Ba3Sr2CaSi2Cl4 [C2] | PBEsol (remark: doubtful: it relaxed to a cell whose proportions differ from the given one's by over 8%) | bulk modulus B_0: 24 GPa
CaGe4O9 [C2], -1% (010) biaxial strain | LDA | mean atomic volume: 11.5 Å3/atom
TiTaCr4 [F-43m], +2% biaxial strain in the (110) plane | MACE-MPA-0 (machine-learned potential) | mean atomic volume: 14.0 Å3/atom
Ta2Si [I4/mcm], +3% biaxial strain in the (001) plane, other dimensions held | PET-OMAD-S (machine-learned potential) | lowest Γ-point phonon frequency excluding acoustic modes (imaginary reported as negative): 87.22 cm-1
nickel disulphide [Pnnm], lattice parameters set to NiSe2 values | OFR2 | N(E) within ~0.2 eV of E_F: 0.884 states/eV per atom
V5Os [Cmmm] | HSE03+SOC | mean atomic volume: 13.1 Å3/atom
Hf3MoC4 [Pm-3m] | HSE06 | N(E) within ~0.2 eV of E_F: 0.238 states/eV per atom
Cu4Zr2Se3S3 [Cm] | vdW-DF2 | theoretical E_gap: 0.86 eV
HfTa2NbC4 [P4/mmm] | HSE06 (remark: doubtful: it includes the strain energy of another functional's geometry) | formation energy from the elements: -0.82 eV atom⁻¹
Ca3MgAs2N6 [P1] | r²SCAN | formation energy from the elements: -0.73 eV atom⁻¹
Sc2SeI4 [I4/mmm], lattice parameters set to Tl2SeI4 values | r²SCAN | mean nearest-neighbour (NN) spacing: 3.231 Å | mean distance between the scandium site and the 8 closest atoms: 3.654 Å
BeAl2Te3Se [P1], +1.5% uniaxial strain parallel to [100] | HISS | theoretical min. direct gap: 2.713 eV
GaAl2As3 [C2221], lattice parameters set to GaAl2P3 values | DD-r2SCANH+SOC | theoretical E_gap: 2.02 eV
MgZnTe2 [P-4m2], -0.75% (001) biaxial strain | r2SCAN+D4 | lowest Γ-point phonon frequency excluding acoustic modes (imaginary reported as negative): 43.41 cm-1 | direction-averaged optical dielectric constant: 6.236 | orientationally averaged refractive index in the long-wavelength limit: 2.497 | double refraction (n_e − n_o): -0.036
HfSn2O6 [P-31m] | SevenNet-l3i5 (machine-learned potential) (remark: without LO-TO splitting) | highest-frequency Γ mode without LO–TO splitting: 690 cm-1
Ag2HgGeS4 [I-42m], -3% biaxial strain in the (001) plane | PET-OMAD-S (machine-learned potential) (remark: without LO-TO splitting) | highest-frequency Γ mode without LO–TO splitting: 376 cm-1
Zr2MoB6 [P6/mmm] | r²SCAN | N(E) within ~0.2 eV of E_F: 0.385 states/eV per atom
Ba2CuO2F [R-3m], +1% (0001) biaxial strain | vdW-DF-cx | E_strain: 0.819 meV/atom | half-trace of the in-plane stress tensor (compression negative): 0.591 GPa
CaLaIrZn [Amm2] | r²SCAN | formation energy from the elements: -0.53 eV atom⁻¹
EuZn3In [I4mm] | HSEsol | mean atomic volume: 21.3 Å3/atom
KO3Cl phase II [R3m] | r²SCAN | mean atomic volume: 15.9 Å3/atom; vs experiment: KO3Cl (P21/m): volume 17.05 Å³/atom (diffraction)
Ca2AuN [R-3m] | PBEsol+D3(BJ) | formation energy from the elements: -0.99 eV atom⁻¹
La2Au3Ga [Pmm2] | OFR2 | formation energy from the elements: -0.86 eV atom⁻¹
HfZnAl2 [I4/mmm] | PBEsol | mean atomic volume: 16.9 Å3/atom
PbMgSnS3 [Imm2] | PBEsol (remark: doubtful) | direction-averaged optical dielectric constant: 14.02 | orientationally averaged refractive index in the long-wavelength limit: 3.745
elemental silicon-III | modified Tersoff (force field) | lowest Γ-point phonon frequency excluding acoustic modes (imaginary reported as negative): 112.8 cm-1
Mg2CdZnO4 [R3m] | r²SCAN (remark: doubtful) | lattice thermal conductivity parallel to c (300 K): 3.724 W/m-K
Li3MoO3F3 [R3], at 6 GPa | DD-r2SCANH | theoretical E_gap: 7.54 eV
iron monoaluminide [Imma], +3% (001) biaxial strain | PBEsol | theoretical E_gap: 0.00 eV; vs experiment: unstrained FeAl (Pm-3m): band gap 0 eV (metallic, no gap)
LiNbO3-type MgTiO3 [R3c] | DD-r2SCANH | theoretical E_gap: 5.84 eV; vs experiment: MgTiO3 (R-3): band gap 3.7 eV (298 K)
calcium metaphosphate [C2/m] | LDA (remark: without LO-TO splitting) | highest-frequency Γ mode without LO–TO splitting: 1265 cm-1
Ba2Zn2OSe2F2 [I4/mmm] | LDA | mean atomic volume: 18.0 Å3/atom